- Bi2 Sr1 Te4 (space group R$\bar{3}$m), (0001) slab: band alignment in G0W0 (on r2SCAN's bands) ionisation energy by G0W0 5.91 eV, electron affinity by G0W0 at the most stable face 4.69 eV
- Ag1 As1 Ga2 Se2 (space group I$\bar{4}$m2): r²SCAN bulk modulus 61 GPa
- N40 Pt1 Si29 (space group P1): r2SCAN0 volume 10 Å³/atom
- As1 Cd1 O1 Pr1 (space group P4/nmm): HSE06+D3 (remark: 4f moments left out) net magnetic moment 0.0 μB/atom
- Bi13 O20 (space group I23), (301) slab: r²SCAN surface energy 0.5 J/m2
- Bi4 Ge1 S7 (space group P$\bar{3}$m1): HSE06+D3 formation energy -0.3 eV/atom
- Ta5Ge3B (space group P63/mcm): r2SCAN+rVV10 net magnetic moment 0.0 μB/atom
- C3 Cs1 Mn1 N3 S3 (space group P2$_{1}$/c): r2SCAN+rVV10 largest atomic moment 4.07 μB, magnetisation 0.00 T, lead of parallel spins over the best other order -23 meV per magnetic atom
- Cd7 Mg8 Se12 Sn1 Te4 (space group P1): HSEsol volume 29 Å³/atom
- Sr2PdAl2 (space group Immm), (100) surface: the study of adsorption in HSE06+D4 (starting from r2SCAN's structures) adsorption energy of O by HSE06+D4 -2.53 eV
- Ag2 Ge1 Se4 Sr1 (space group I$\bar{4}$): r²SCAN net magnetic moment 0.0 μB/atom
- La3 Mo1 O6 (space group R$\bar{3}$): r2SCAN+U density 6.12 g/cm³, energy above competing phases 45 meV/atom
- Ge1 Te3 (space group P1), (021) slab: r2SCAN+rVV10 surface energy 0.3 J/m2
- AgMoO2(PO4) (space group P21/c), Ge on P's site: r2SCAN, against HSE06's band edges defect's acceptor level, above the valence-band top 1.09 eV, defect's deepest level, from the nearer band edge 1.09 eV, peak of the defect's emission 1.15 eV, defect's classical barrier to capture 0.30 eV
- Be1 O3 Zn2 (space group Imm2): r2SCAN+rVV10, averaged at 300 K mean hole mass 1.31 mₑ
- Zr$_{2}$PbC MAX phase, (0001) slab: the study of adsorption in HSE06 (starting from r2SCAN's structures) adsorption energy of H by HSE06 -1.582 eV
- cinnabar-type cadmium telluride: HSE06+D3 calculated least direct gap 1.23 eV, calculated band gap with spin-orbit coupling 0.96 eV, density 6.72 g/cm³, energy above competing phases 57 meV/atom; vs expt.: CdTe (F-43m): band gap = 1.44 eV (298 K), band gap = 1.49 eV (300 K); CdTe (zincblende, F-43m): density = 5.87 g/cm³
- Co7 Fe3 (space group P4/mmm): r²SCAN calculated band gap 0.0 eV
- Zr4Zn2N (space group Fd-3m): r2SCAN+rVV10 shear modulus 57 GPa, Young's modulus 150 GPa
- Ag2Hg2Te3O12 (space group P21/c): HSE volume 14 Å³/atom; vs expt.: volume = 13.68 Å³/atom (295 K, diffraction)
- Sn1 Sr2 (space group Pnma): r²SCAN (remark: no self-trapped carrier was found) hole self-trapping energy 0.00 eV
- wittichenite-type Cu$_{3}$SbS$_{3}$, neutral missing S atom: r²SCAN change of the net moment by a vacancy 0.00 μB
- In1 Se3 Y1 (space group Pnma): HSE calculated band gap 1.2 eV
- Cr1 La7 Nb24 O72 (space group P1): r²SCAN density 5.03 g/cm³, energy above competing phases 35 meV/atom, cohesive energy 6.81 eV/atom